PBEsol gives tetragonal AgCsCl2 (remark: without LO-TO splitting) a highest Γ-point phonon frequency of 229 1/cm. MACE-MPA-0 (machine-learned potential) predicts that CuBa2O3 [Immm, #71] ((001) biaxial strain, ε = -0.75%) (remark: without LO-TO splitting) has a highest Γ-point phonon frequency of 432 1/cm. r2SCAN gives SnCaAg2Se4 [I-42m, #121] (remark: without LO-TO splitting) a highest Γ-point phonon frequency of 228 1/cm. PBEsol gives RuGe2 [C2/m] (at 15 GPa) (remark: without LO-TO splitting) a highest Γ-point phonon frequency of 377 1/cm. r2SCAN predicts that tantalum monoarsenide [I4_1md, #109] (remark: without LO-TO splitting) has a highest Γ-point phonon frequency of 258 1/cm. Experiment gives it a highest zone-centre phonon of 261 cm⁻¹ (at room temperature, by polarised Raman scattering, on a single crystal). Tersoff (force field) predicts that wurtzite carborundum (remark: without LO-TO splitting) has a highest Γ-point phonon frequency of 990 1/cm. In experiments on SiC (3C (zinc blende), F-43m), the highest zone-centre phonon is 797.5 cm⁻¹ (292 K, FTIR reflectance). r²SCAN+D4 predicts that Si2CN4 [Aea2, #41] ((001) biaxial strain, ε = +0.5%) (remark: without LO-TO splitting) has a highest Γ-point phonon frequency of 2325 1/cm. HSE06 gives w-boron nitride (strained +0.75% in shear between [11-20] and [1-100]) (remark: without LO-TO splitting) a highest Γ-point phonon frequency of 1156 1/cm. When unstrained BN (hexagonal layered (h-BN), P63/mmc) is measured, the highest zone-centre phonon is 1365 cm⁻¹ (powder, Raman spectroscopy).